First-principles data

Calculations on the (0001) face of MnPt3Sb8 (space group R-3, No. 148) (d_slab = 3.7 Å) with r2SCAN (remark: not the ground state; doubtful: it includes the strain energy of another functional's geometry) yield a γ_surf of 0.58 J m-2.
With HSE06+D3(BJ), we obtain for a free-standing 2D crystal of GaInSe3 (space group P2_1/m, No. 11) (4 monolayers) an IP of 6.57 eV.
With BEEF-vdW, we obtain for Ti2S3 (space group P-31c) a density of states within about 0.4 eV of the Fermi energy of 0.616 states/eV per atom.
With r2SCAN, we obtain for an As atom occupying a Te lattice site in P2Pd7SnTe2 (space group I4/mmm, No. 139) (1 of 4 replaced) a unit-cell parameter a of 3.911 Å, a c of 28.76 Å, an average distance from the dopant site to its 5 nearest neighbors of 2.740 Å and a relative change in volume per atom of -1.167 %.
Calculations on HSe2Ta (space group Cm, No. 8) with HSE06+D3 yield a volume of 16.9 Å3/atom.
With PBEsol, we obtain for O3PbZr (space group P2_1/c, No. 14) a volume of 14.7 Å3/atom. When O3PbZr (Pbam) is measured, the volume is 14.27 Å³/atom (100 K, diffraction).
Calculations on As2Li4Sr (space group R-3m, No. 166) with r2SCAN yield a hole conductivity effective mass (directional harmonic mean) of 0.389 mₑ.
Calculations on the (100) surface of Mn2FeCo (space group I-4m2) (6.9 Å film) with SevenNet-0 (machine-learned potential) yield a γ_surf of 1.78 J m-2.
With r2SCAN+SOC, we obtain for the (001) face of Ga6Ir4Y (space group I-42m, No. 121) (d_slab = 13.8 Å) a workfunction of 4.62 eV.
With sX-LDA, we obtain for the (100) surface of Cs4RhO4 (space group I4/m) (12.9 Å film) (remark: not the ground state) an EA of 1.25 eV.
With PET-OMat-S (machine-learned potential), we obtain for the (110) face of LaMg5Sr4 (space group P4/mmm, No. 123) (d_slab = 11.5 Å) a γ_surf of 0.45 J m-2.
Calculations on a Ti atom occupying an Al lattice site in ordered In0.5Al0.5O (space group R-3m, No. 166) (1 of 7 replaced) with PBEsol (remark: doubtful) yield a substitution energy of 0.10 eV.
Calculations on Mg8LaZn4 (space group I4/mmm) with PBEsol (remark: doubtful) yield a density of states within about 0.4 eV of the Fermi energy of 0.361 states/eV per atom.
With BLYP, we obtain for the (100) surface of Ni5Al3 (space group Pbam) (12.4 Å film) (remark: doubtful: it includes the strain energy of another functional's geometry) a γ_surf of 1.64 J m-2.
With HSE06, we obtain for the (010) face of Cu2SiTe3 (space group Fdd2, No. 43) (d_slab = 12.5 Å) a calculated Eg^dir of 0.882 eV.
Calculations on a neutral As vacancy defect in As2Cr2Sr (space group I4/mmm, No. 139) (25-atom simulation cell) with PBEsol+DMFT (remark: not the ground state) yield a long-time d-shell moment in the paramagnet (maximum over sites) of 3.904 μ_B and a max. instantaneous d moment of 4.067 μ_B.
With r2SCAN, we obtain for neutral interstitial C in GeMg3Pt12 (space group P4/mmm, No. 123) (32-atom supercell, elemental reference states) a ΔEf of 1.42 eV.
With HSE06, we obtain for an In atom occupying a Ca lattice site in brownmillerite Al2Ca2O5 (1 of 8 replaced) a calculated maximum gap around the Fermi energy of 2.472 eV, a calculated ε(lowest unoccupied) − ε(highest occupied) of 1.091 eV, a M_tot per cell of 1 μ_B and a maximum local spin moment of 0.266 μ_B.
Calculations on a (101)-oriented film of Nb2Ta5 (approx. thickness: 10 Å, orientation: {710} (parent cubic basis)) with HSE06 yield a workfunction of 3.68 eV.
Calculations on an Ag atom occupying a Zn lattice site (next to 4 Al, 4 Ta and 4 Zn) in Al3Ta2Zn3 (space group Pmmm, No. 47) (1 of 12 replaced) with r2SCAN yield a unit-cell parameter a of 3.928 Å, a b-axis lattice constant of 3.969 Å, a c of 7.795 Å, an average distance from the dopant site to its 12 nearest neighbors of 2.799 Å and a relative change in volume per atom of 0.781 %.
Calculations on a Sb atom occupying a W lattice site (site 1 of 2) in N5TaW4 (space group Cm, No. 8) (1 of 12 replaced) with PBEsol yield a density of states within about 0.4 eV of the Fermi energy of 0.270 states/eV per atom.
Calculations on Co5Ag3 (space group Cmmm) with PET-OMat-S (machine-learned potential) yield an arithmetic mean of the Voigt and Reuss shear moduli of 51.28 GPa, a Young's modulus (Voigt–Reuss–Hill average) of 137.1 GPa, a maximum phonon frequency at Γ (simulation cell) of 238.6 cm^-1, a Poisson's ratio (Hill) of 0.337, an isotropic aggregate VP of 4.685 km/s and a transverse acoustic velocity vT in polycrystalline form of 2.325 km/s.
Calculations on the (010) face of AlAu4Pd (space group Amm2, No. 38) (d_slab = 6.0 Å) with LDA (remark: doubtful) yield a density of states within about 0.2 eV of the Fermi energy of 0.277 states/eV per atom.
With rVV10+U, we obtain for a Cl atom occupying an O lattice site in Li6O6U (space group R-3m, No. 166) (1 of 24 replaced) a M_tot per cell of 1 μ_B and a maximum local spin moment of 0.840 μ_B.
With PBEsol, we obtain for neutral antisite Rh on the Pd sublattice (site 1 of 3) in Ca4Pd3Rh (space group P4/mmm, No. 123) (32-atom supercell, elemental reference states) a ΔEf of 0.88 eV.
With vdW-DF2, we obtain for LaO4Ta (space group I4_1/a, No. 88) (remark: doubtful: it includes the strain energy of another functional's geometry) an E_form of -3.63 eV/atom.
With DD-r2SCANH, we obtain for a Ge atom occupying a P lattice site in BiMg2O6P (space group Cmcm, No. 63) (1 of 4 replaced) a calculated ε(lowest unoccupied) − ε(highest occupied) of 3.763 eV, a M_tot per cell of 1 μ_B and a maximum local spin moment of 0.798 μ_B.
With rev-vdW-DF2, we obtain for the (100) face of Cl3RbSr (space group Pnma, No. 62) (d_slab = 7.9 Å) a calculated Eg^dir of 4.346 eV.
With PET-MAD-S 1.6 (machine-learned potential), we obtain for As8CdGe2Pb2Zn3 (space group C2, No. 5) an E_form of -0.15 eV/atom.
With r2SCAN, we obtain for the neutral Ge self-interstitial in GeSc (space group Pnma, No. 62) (32-atom simulation cell) a density of states within about 0.4 eV of the Fermi energy of 0.468 states/eV per atom.
Calculations on a La atom occupying a Sr lattice site in O5SrTiV (space group C2/c, No. 15) (1 of 4 replaced) with AM05 (remark: doubtful: it includes the strain energy of another functional's geometry) yield a substitution energy of -0.36 eV.
With PBEsol+D3(BJ), we obtain for neutral antisite Ga on the Al sublattice (site 2 of 2) in ordered Ga0.5Al0.5Sb (space group C222, No. 21) (24-atom supercell, elemental reference states) (remark: doubtful: it includes the strain energy of another functional's geometry) a ΔEf of -0.05 eV.